Calculated properties

Experimentally, ZnO (P63mc) at ambient pressure has a highest zone-centre phonon of 551.7 cm⁻¹ (single crystal, 10 K, inelastic neutron scattering). When wurtzite ZnO (space group P63mc) (at 6 GPa) is calculated with PBEsol (remark: without LO-TO splitting), the highest zone-center phonon frequency is 560 cm-1.

We ran PBE on ScYN2 (space group R3m) (remark: without LO-TO splitting) and found that its highest zone-center phonon frequency is 581 cm-1.

We ran vdW-DF2 on NaTl-type LiGa (-3% biaxial strain in the (001) plane) (remark: without LO-TO splitting) and found that its highest zone-center phonon frequency is 295 cm-1.

In experiments on ScN (Fm-3m), the highest zone-centre phonon is 340.7 cm⁻¹ (film, spectroscopic ellipsometry). When rock-salt ScN (space group Fm-3m) is calculated with r2SCAN (remark: without LO-TO splitting), the highest zone-center phonon frequency is 301 cm-1.

When rock-salt ScAs (space group Fm-3m) is calculated with PBE (remark: without LO-TO splitting), the highest zone-center phonon frequency is 232 cm-1.

When Al₂PSb (space group #160) is calculated with PET-OMAD-S (machine-learned potential) (remark: without LO-TO splitting), the highest zone-center phonon frequency is 417 cm-1.

When AlB2-type TaB₂ (space group #191) (+5.4% shear strain between [1-100] and [0001]) is calculated with r2SCAN (remark: without LO-TO splitting), the highest zone-center phonon frequency is 816 cm-1.

When CdZnS2 (space group P3m1) is calculated with PET-OMAD-S (machine-learned potential) (remark: without LO-TO splitting), the highest zone-center phonon frequency is 322 cm-1.